{"formula": "orthorhombic FeCo2Sn3", "sg": "Cmmm", "xc": "DFT (PBEsol)", "net magnetization [μ_B/atom]": 0.27}
{"formula": "tetragonal PtFeCo3Ni3", "sg": "P4mm", "xc": "r2SCAN+rVV10", "net magnetization [μ_B/atom]": 1.37}
{"formula": "cubic MnS", "sg": "Fm-3m", "xc": "DFT-LDA", "remark": "not the ground state", "net magnetization [μ_B/atom]": 1.96}
{"formula": "tetragonal CrTiCN", "sg": "P4/mmm", "xc": "LAK", "net magnetization [μ_B/atom]": 0.57}
{"formula": "orthorhombic MgNi11O16", "sg": "C222", "xc": "PBE+U", "net magnetization [μ_B/atom]": 0.50}
{"formula": "Co3NiSn2", "sg": "Amm2", "xc": "DFT (PBEsol)", "net magnetization [μ_B/atom]": 0.41}
{"formula": "CrSbS3", "case": "sheet, -1.2% biaxial strain in its plane", "xc": "WC", "net magnetization [μ_B/atom]": 0.60}
{"formula": "tetragonal Mn3Ni9Ga4", "sg": "P4/mmm", "xc": "DFT (PBE)", "net magnetization [μ_B/atom]": 0.85}
{"formula": "BaSrRu2O6", "sg": "Fm-3m", "case": "-0.5% biaxial strain in the (111) plane", "xc": "DFT (PBEsol)", "net magnetization [μ_B/atom]": 0.31}
{"formula": "cubic BaCo4P12", "sg": "Im-3", "xc": "DFT (PBE)", "net magnetization [μ_B/atom]": 0.00}
{"formula": "tetragonal Sb2Sr2CaFe2O8", "sg": "I4/mmm", "xc": "PBE+D3(BJ)", "net magnetization [μ_B/atom]": 0.36}
{"formula": "Co2PdNi3", "sg": "P3m1", "case": "-1.5% biaxial strain in the (0001) plane", "xc": "DFT (PBEsol)", "net magnetization [μ_B/atom]": 0.92}
{"formula": "monoclinic VTiNbO6", "sg": "Cm", "case": "-1.5% biaxial strain in the (001) plane", "xc": "DFT (r2SCAN)", "net magnetization [μ_B/atom]": 0.22}
{"formula": "rhombohedral ReAg2Cl6", "sg": "R-3", "xc": "DFT-LDA", "remark": "not the ground state", "net magnetization [μ_B/atom]": 0.33}
{"formula": "orthorhombic Li2FeO3", "sg": "Cmc21", "case": "-1% biaxial strain in the (100) plane", "xc": "DFT (r2SCAN)", "net magnetization [μ_B/atom]": 0.00}
{"formula": "fcc Ni", "xc": "DFT (r2SCAN)", "net magnetization [μ_B/atom]": 0.71, "experiment": "saturation moment per atom = 0.616 μB (extrapolated to 0 K)"}
{"formula": "CrN", "sg": "I4/mmm", "case": "+1.2% shear strain between [100] and [001]", "xc": "DFT (PBEsol)", "net magnetization [μ_B/atom]": 0.00}
{"formula": "SrMn2As2", "sg": "P-3m1", "xc": "hybrid DFT (HSE06)", "remark": "not the ground state", "net magnetization [μ_B/atom]": 1.77}
{"formula": "cubic KAgVF6", "sg": "F-43m", "case": "on the lattice of KNaVF6", "xc": "DFT (PBEsol)", "net magnetization [μ_B/atom]": 0.11}
{"formula": "monoclinic CsV3O8", "sg": "P21/m", "xc": "DFT (r2SCAN)", "net magnetization [μ_B/atom]": 0.00}
{"formula": "L10 MnGa", "case": "+1.5% biaxial strain in the (001) plane", "xc": "DFT (PBE)", "net magnetization [μ_B/atom]": 1.25}
{"formula": "orthorhombic Cu3Mn", "sg": "Pmmm", "case": "on the lattice of Cu3Zn", "xc": "RPBE", "net magnetization [μ_B/atom]": 0.93}
{"formula": "cubic LuVO3", "sg": "Pm-3m", "case": "on the lattice of PrVO3", "xc": "PBEsol+U", "remark": "doubtful", "net magnetization [μ_B/atom]": 0.13}
{"formula": "rhombohedral CuAuReCl6", "sg": "R3", "xc": "DFT-LDA", "net magnetization [μ_B/atom]": 0.33}
{"formula": "orthorhombic MnFe2Pd2Ni7", "sg": "Pmm2", "case": "-0.8% uniaxial strain along [010]", "xc": "DFT (PBE)", "net magnetization [μ_B/atom]": 1.22}
{"formula": "Co3Pd", "sg": "Pmm2", "xc": "WC", "net magnetization [μ_B/atom]": 1.34}
{"formula": "hexagonal ordered CrP0.5As0.5", "sg": "P-6m2", "case": "at 1.5 GPa", "xc": "DFT (PBE)", "net magnetization [μ_B/atom]": 1.07}
{"formula": "orthorhombic CoFe", "sg": "Amm2", "xc": "DFT (PBEsol)", "net magnetization [μ_B/atom]": 2.14, "experiment": "Fe0.5Co0.5 (Pm-3m): saturation moment per atom = 2.42 μB (magnetization)"}
{"formula": "CoAu2Cu", "sg": "C2/m", "case": "+2% biaxial strain in the (100) plane, other dimensions held", "xc": "revPBE", "net magnetization [μ_B/atom]": 0.44}
{"formula": "monoclinic VPt3S8", "sg": "P2/m", "xc": "DFT (PBE)", "net magnetization [μ_B/atom]": 0.10}
{"formula": "orthorhombic WNi2Si3", "sg": "Pmc21", "xc": "DFT (PBE)", "net magnetization [μ_B/atom]": 0.00}
{"formula": "monoclinic HfNbV2Se8", "sg": "P2/m", "xc": "SCAN", "remark": "doubtful: the cells may differ in a second way, such as a distortion that only some of them made, so their differences needn't come from the stated change", "net magnetization [μ_B/atom]": 0.24}